First-principles data

Task: estimate the N12 result for trigonal Ni2CuIn2 (#164) (remark: doubtful: it includes the strain energy of another functional's geometry).
Answer: formation energy -0.08 eV per atom

Task: estimate the AM05 result for monoclinic ordered Cd1.5Hg0.5GeTe4 (#5) (remark: doubtful: it includes the strain energy of another functional's geometry).
Answer: energy of mixing from Hg2GeTe4 and Cd2GeTe4 in the I-42m structure 0.042 meV/atom

Q: What does hybrid DFT (HSE06) give for a Ni substitutional on Ti (Ni_{Ti}) in 1T-TiS2 (substituted fraction x = 1/9)?
A: The computed widest gap near the Fermi level is 0.572 eV and the computed gap between filled and empty levels is 0.572 eV.
Measurements on undoped TiS2 (1T, P-3m1) find a band gap of 0.17 eV.

Q: What does r2SCAN+D3(BJ) give for a (11-20)-oriented surface of rhombohedral MgLuAlO4 (#160) (5.0 Å thick film)?
A: The ionization energy is 5.42 eV.

Task: estimate the DFT (r2SCAN) result for a (10-10)-oriented surface of hexagonal CaCu2Si (#194) (10.5 Å thick film).
Answer: surface energy 1.49 J/m²

Q: What does DFT (r2SCAN) give for Ti3Al2 (R-3m)?
A: The density of states within about 0.4 eV of the Fermi level is 0.625 states/eV per atom, the spin polarisation near the Fermi level is -10.33 % and the largest spin moment on one atom is 0.847 μB.

Task: estimate the PET-OMat-S (machine-learned potential) result for a neutral C vacancy (V_{C}) (site 3 of 3) in trigonal Hf5TiC6 (#164) (36-atom supercell, referenced to the pure elements).
Answer: formation energy 1.03 eV

Task: estimate the HISS result for a (11-20)-oriented surface of hexagonal Au2SnBi (#187) (4.5 Å thick film).
Answer: computed band gap 0.00 eV

Q: What does r2SCAN+SOC give for trigonal Ir2Rh7 (#162)?
A: The computed band gap is 0.00 eV.

Task: estimate the r2SCAN+D3(BJ) result for a neutral Ga vacancy (site 4 of 6) in Ga3NPAs (P3m1) (36-atom cell).
Answer: largest spin moment on one atom 0.799 μB

Q: What does DFT (PBEsol) give for a Re substitutional on Au (Re_{Au}) in A15 Ta3Au (#223) (substituted fraction x = 1/8)?
A: The density of states within about 0.4 eV of the Fermi level is 0.994 states/eV per atom.

Task: estimate the DFT (r2SCAN) result for a neutral Ge vacancy (V_{Ge}) (next to 4 Si) in hexagonal SnSi2Ge3 (#186) (calculated in a cell of 36 atoms) (remark: doubtful).
Answer: net spin moment of the cell 0.250 μB and largest spin moment on one atom 0.070 μB

Task: estimate the AM05 result for monoclinic PbSbO2I (#11).
Answer: computed smallest direct gap 2.470 eV
Experimentally, PbSbO2I (alloy, I4/mmm) has a band gap of 2.48 eV (UV/Vis diffuse reflectance).

Q: What does hybrid DFT (HSE06) give for Sr3Bi2 (P-3m1)?
A: The computed band gap is 0.64 eV.

Q: What does DFT (r2SCAN) give for a (100)-oriented surface of tetragonal SrAg2Zn2 (#129) (8.9 Å thick film)?
A: The work function is 3.43 eV.

Task: estimate the BLYP result for orthorhombic ScFe2SiC (#63).
Answer: density of states within about 0.4 eV of the Fermi level 0.841 states/eV per atom